{"formula": "ordered Cd0.5Hg0.5Te", "sg": "P3m1, no. 156", "case": "-3% uniaxial strain along [11-20]", "xc": "DFT-r2SCAN", "mean transverse strain [%]": 0.980}
{"formula": "hexagonal diamond Si", "sg": "P63/mmc", "case": "-1.2% uniaxial strain along [1-100]", "experimental value": "unstrained Si (4-layer polytype, P63/mmc): highest zone-centre phonon 516 cm⁻¹ (powder, Raman at room temperature)", "xc": "modified Tersoff (force field)", "remark": "without LO-TO splitting", "highest zone-center phonon frequency [cm-1]": 632}
{"formula": "Be2CGe", "sg": "P63/mmc", "xc": "PET-OMat-S (machine-learned potential)", "remark": "doubtful: it relaxed to a cell whose proportions differ from the given one's by over 8%", "volume [Å³/atom]": 12.2}
{"formula": "KLaFeTaO6", "sg": "P4mm", "xc": "DFT-PBEsol", "remark": "not the ground state", "net magnetic moment [μB/atom]": 0.34}
{"formula": "GeSiO4", "sg": "P21", "case": "-3.6% biaxial strain in the (100) plane, other dimensions held", "xc": "DFT-HSE06", "computed band gap [eV]": 5.78}
{"formula": "CdTe4TiTl2", "sg": "I-42m, no. 121", "xc": "revPBE", "remark": "doubtful", "mean electron effective mass [m_e]": 0.42}
{"formula": "MnNPSn", "sg": "P3m1, no. 156", "xc": "DFT-PBEsol", "density [g/cm³]": 5.647, "mean distance to the nearest neighbour [Å]": 2.038, "lattice constant a [Å]": 3.324, "lattice constant c [Å]": 6.719, "mean distance from the P site to its 3 nearest neighbours [Å]": 2.195}
{"formula": "AlVO4", "sg": "P-421m", "case": "at 8 GPa", "xc": "PBE0", "computed smallest direct gap [eV]": 2.974}
{"formula": "GeS2Sb2Te2", "sg": "R3m, no. 160", "case": "at 6 GPa", "xc": "rev-vdW-DF2", "lattice constant a [Å]": 3.946, "lattice constant c [Å]": 36.70, "density [g/cm³]": 6.395, "mean distance to the nearest neighbour [Å]": 2.754, "shortest distance from S to its first shell of neighbours [Å]": 2.542, "longest distance from S to its first shell of neighbours [Å]": 2.661}
{"formula": "Co2Fe5Ni2Pt", "sg": "P4/mmm, no. 123", "case": "at 6 GPa", "xc": "DFT-PBE", "lattice constant a [Å]": 2.947, "lattice constant c [Å]": 13.44, "density [g/cm³]": 10.09, "mean distance to the nearest neighbour [Å]": 2.456, "mean distance from the Pt site to its 14 nearest neighbours [Å]": 2.752}
{"formula": "Cu2TlTe2", "sg": "I4/mmm", "case": "at 3 GPa", "xc": "SCAN", "density of states within about 0.2 eV of the Fermi level [states/eV per atom]": 0.295}
{"formula": "titanium orthosilicate", "sg": "C2221, no. 20", "xc": "rigid-ion Morse (force field)", "remark": "without LO-TO splitting", "highest zone-center phonon frequency [cm-1]": 1057}
{"formula": "Co3CuTaW", "sg": "R3m, no. 160", "xc": "EAM (force field)", "elastic constant C44 [GPa]": 69.18}
{"formula": "N2OTi2", "sg": "I4/mmm, no. 139", "xc": "DFT-PBE", "remark": "doubtful", "mean electron effective mass [m_e]": 0.27}
{"formula": "Mn3Pd", "sg": "P-6m2, no. 187", "xc": "DFT-PBEsol", "remark": "doubtful", "volume [Å³/atom]": 11.6}
{"formula": "BST50", "sg": "Fm-3m, no. 225", "case": "-1.5% biaxial strain in the (001) plane", "xc": "WC", "energy relative to the unstrained cell [meV/atom]": 6.781, "mean in-plane stress, positive in tension [GPa]": -6.100}